## monoclinic double perovskite MnO6Sr2Te
r2SCAN+U results
cell volume per atom: 13 A^3/atom

## Ba2BrCuO2 (#166)
r2SCAN+rVV10 results
cell volume per atom: 26 A^3/atom
lab value: volume 25.94 Å³/atom (diffraction)

## Pt3Zn (#10)
PBEsol results
cell volume per atom: 15 A^3/atom
lab value: Pt3Zn (Pm-3m): volume 14.75 Å³/atom (diffraction)

## YCBr (C2/m)
r2SCAN+rVV10 results
cell volume per atom: 21 A^3/atom

## Mg2Zn5Ge4TeO18 (P3)
r2SCAN results
cell volume per atom: 10 A^3/atom

## BaN2Pu (#166)
r2SCAN results
cell volume per atom: 18 A^3/atom

## Cs3GaI4 (#160), spin-restricted
r2SCAN+rVV10 results
cell volume per atom: 45 A^3/atom

## Al9BaFe2H2 (#65)
r2SCAN results
cell volume per atom: 16 A^3/atom

## AlAu2GaIn4 (#38)
r2SCAN results
cell volume per atom: 22 A^3/atom

## AgGaGeS4 (#82)
r2SCAN+rVV10 results
cell volume per atom: 22 A^3/atom

## LiMgPtSn (#216)
r2SCAN+rVV10 results
cell volume per atom: 17 A^3/atom
lab value: volume 16.36 Å³/atom (diffraction)

## Na2HfPtSb2 (P-4m2)
r2SCAN+rVV10 results
cell volume per atom: 24 A^3/atom